{"formula": "LiRuF4", "sg": "P21/c", "xc": "DFT-HSE06", "maximum absolute local magnetic moment on Ru (atomic-sphere integration) [μB]": 0.64}
{"formula": "C6H4ClCu2N5", "sg": "Cc", "xc": "r2SCAN+rVV10", "number of 3d electrons per copper atom in filled states": 9.7, "occupied Cu 3d band center relative to the valence band maximum [eV]": -0.96, "number of 2p electrons per carbon atom in filled states": 2.4, "occupied C 2p band center relative to the valence band maximum [eV]": -6.11, "number of 2p electrons per nitrogen atom in filled states": 3.1, "occupied N 2p band center relative to the valence band maximum [eV]": -5.78}
{"formula": "EuIrIn4", "sg": "Cmcm", "xc": "DFT-r2SCAN", "elastic modulus c11 [GPa]": 119, "elastic modulus c12 [GPa]": 36.9, "elastic modulus c13 [GPa]": 63.8, "elastic modulus c22 [GPa]": 118, "elastic modulus c23 [GPa]": 46.2, "elastic modulus c33 [GPa]": 88.8}
{"formula": "Cu2Cd Laves phase", "sg": "P63/mmc", "xc": "DFT-r2SCAN", "bulk modulus B [GPa]": 118}
{"formula": "C17H17N3O3", "sg": "P-1", "xc": "r2SCAN+rVV10", "mean Bader effective charge QB of C [e]": 0.35, "mean Bader effective charge QB of H [e]": 0.09, "mean Bader effective charge QB of O [e]": -1.17, "mean Bader effective charge QB of N [e]": -1.30}
{"formula": "alpha-SrUO4", "xc": "DFT-r2SCAN", "elastic modulus c11 [GPa]": 210, "elastic modulus c12 [GPa]": 148, "elastic modulus c13 [GPa]": 96.4, "elastic modulus c33 [GPa]": 225, "elastic modulus c44 [GPa]": 89.7, "elastic modulus c14 [GPa]": 9.1}
{"formula": "double perovskite Sr2YbRuO6", "xc": "DFT-r2SCAN", "number of 5d electrons per ytterbium atom in filled states": 1.3, "occupied Yb 5d band center relative to the valence band maximum [eV]": -3.08, "number of 4f electrons per ytterbium atom in filled states": 13, "occupied Yb 4f band center relative to the valence band maximum [eV]": -1.42, "number of 4d electrons per ruthenium atom in filled states": 5.5, "occupied Ru 4d band center relative to the valence band maximum [eV]": -4.17}
{"formula": "SrPt5Si3", "sg": "Cmcm", "xc": "DFT-r2SCAN", "cell volume per atom [A^3/atom]": 17}
{"formula": "CaRh2P2", "sg": "P3221", "xc": "DFT-r2SCAN", "Rh–P nearest-neighbor distance [Å]": 2.24, "Ca–P nearest-neighbor distance [Å]": 2.98}
{"formula": "GaGeMoO6", "sg": "P42nm", "xc": "r2SCAN+U", "E above hull [meV atom⁻¹]": 6, "density [g/cm^3]": 6.10}
{"formula": "Cs2HgGeS4", "sg": "C2", "xc": "r2SCAN+rVV10 shifted to the HSE06 gap", "RI (long-wavelength limit)": 2.17, "optical dielectric constant": 4.69, "n(589 nm)": 2.28, "optical birefringence (λ → ∞)": 0.238, "589 nm birefringence": 0.264, "νd": 13}
{"formula": "Ca2Pt3CuGa4", "sg": "P-4m2", "xc": "DFT-r2SCAN", "zz component of the Ca electric-field-gradient tensor in its principal axis system [×10²¹ V/m²]": 1.48, "asymmetry parameter of the electric field gradient at Ca": 0.22, "magnitude of the Ca quadrupole coupling constant [MHz]": 1.46, "maximum calcium nuclear quadrupole resonance (NQR) frequency [MHz]": 0.312, "zz component of the Cu electric-field-gradient tensor in its principal axis system [×10²¹ V/m²]": 3.54, "asymmetry parameter of the electric field gradient at Cu": 0.00}
{"formula": "Pt5Au3", "sg": "Pmmm", "xc": "DFT-r2SCAN", "number of 5d electrons per platinum atom in filled states": 9.0, "band center ε_5d − EF of occupied Pt states [eV]": -2.86, "number of 5d electrons per gold atom in filled states": 9.7, "band center ε_5d − EF of occupied Au states [eV]": -4.26}
{"formula": "Li3TaO4", "sg": "P2/c", "observed": "Li3TaO4 (alloy, Fm-3m): band gap = 4.65 eV", "xc": "DFT-HSE06", "calculated energy band gap [eV]": 6.1}
{"formula": "CuMnP2O7", "sg": "C2", "xc": "r2SCAN+U", "maximum spin moment within an atomic sphere [μB]": 4.11}
{"formula": "Ti4AsTe5", "sg": "C2/m", "xc": "DFT-r2SCAN", "mean Bader effective charge QB of Ti [e]": 1.45, "mean Bader effective charge QB of As [e]": -1.70, "mean Bader effective charge QB of Te [e]": -0.82}
{"formula": "NaTl2PaTe4", "sg": "P2/m", "xc": "r2SCAN+rVV10", "number of 6s electrons per thallium atom in filled states": 1.9, "occupied Tl 6s band center relative to the valence band maximum [eV]": -4.88, "number of 6p electrons per thallium atom in filled states": 1.1, "number of 6d electrons per protactinium atom in filled states": 2.9, "number of 5f electrons per protactinium atom in filled states": 1.7, "occupied Pa 5f band center relative to the valence band maximum [eV]": -1.23}
{"formula": "Sc2InSi", "sg": "Amm2", "xc": "DFT-r2SCAN", "number of 3p electrons per silicon atom in filled states": 3.2, "band center ε_3p − EF of occupied Si states [eV]": -2.57}
{"formula": "La6MnTe2", "sg": "P-62m", "xc": "r2SCAN+rVV10", "ΔEf [eV atom⁻¹]": -0.8}
{"formula": "BaCrN3", "sg": "P21/m", "xc": "DFT-r2SCAN", "Ba 5d partial density of states at the Fermi level per eV per Ba atom": 0.027, "Cr 3d partial density of states at the Fermi level per eV per Cr atom": 0.24, "N 2p partial density of states at the Fermi level per eV per N atom": 0.087}
{"formula": "RbAg2ReBr8", "sg": "P-1", "xc": "r2SCAN+rVV10", "ΔEf [eV atom⁻¹]": -0.7}
{"formula": "Rb2Tl2Se2S", "sg": "C2/m", "xc": "r2SCAN+rVV10", "zz component of the Rb electric-field-gradient tensor in its principal axis system [×10²¹ V/m²]": 5.41, "asymmetry parameter of the electric field gradient at Rb": 0.08, "magnitude of the Rb quadrupole coupling constant [MHz]": 17.5, "maximum rubidium nuclear quadrupole resonance (NQR) frequency [MHz]": 8.74, "zz component of the Tl electric-field-gradient tensor in its principal axis system [×10²¹ V/m²]": -18.8, "asymmetry parameter of the electric field gradient at Tl": 0.74}
{"formula": "FePaAsO5", "sg": "C2/c", "xc": "r2SCAN+U", "hole mass 9° off the bc-plane normal [m_0]": 2.9, "effective hole mass along a direction tilted 9° from the c axis [m_0]": 20, "hole effective mass along the b axis [m_0]": 26}
{"formula": "La3Au7Si4", "sg": "C2/m", "xc": "DFT-r2SCAN", "mean Bader effective charge QB of La [e]": 1.63, "mean Bader effective charge QB of Au [e]": -0.76, "mean Bader effective charge QB of Si [e]": 0.10}
{"formula": "CaYbSbI", "sg": "R3m", "xc": "r2SCAN+rVV10", "C_abs/V of a small sphere in water (400–700 nm) [μm²/μm³]": 7.5, "C_abs/V of a small sphere in water (700–1350 nm) [μm²/μm³]": 2.7}
{"formula": "BaHgSbF", "sg": "P4/nmm", "xc": "r2SCAN+rVV10", "ΔEf [eV atom⁻¹]": -1.9}
{"formula": "Mg3HfZr12", "sg": "P4/mmm", "xc": "DFT-r2SCAN", "C_abs/V of a small sphere in water (400–700 nm) [μm²/μm³]": 15, "C_abs/V of a small sphere in water (700–1350 nm) [μm²/μm³]": 4.1}
{"formula": "Bi2CdO4", "sg": "I41/amd", "xc": "DFT-r2SCAN", "me* [m_0]": 1.60}
{"formula": "Hf2Zr8MnSb5", "sg": "I422", "xc": "DFT-r2SCAN", "DOS at EF with SOC [per eV per atom]": 0.68}
{"formula": "Zr3AgO", "sg": "Cmcm", "xc": "DFT-r2SCAN", "zz component of the Ag electric-field-gradient tensor in its principal axis system [×10²¹ V/m²]": 12.1, "asymmetry parameter of the electric field gradient at Ag": 0.25, "zz component of the O electric-field-gradient tensor in its principal axis system [×10²¹ V/m²]": -0.62, "asymmetry parameter of the electric field gradient at O": 0.44, "magnitude of the O quadrupole coupling constant [MHz]": 0.382, "maximum oxygen nuclear quadrupole resonance (NQR) frequency [MHz]": 0.111}
{"formula": "Na3PoF", "sg": "Pm-3m", "xc": "DFT-HSE06", "calculated energy band gap [eV]": 2.2}
{"formula": "Pd8Pt2Sb", "sg": "C2/m", "xc": "DFT-r2SCAN", "ΔEf [eV atom⁻¹]": -0.2}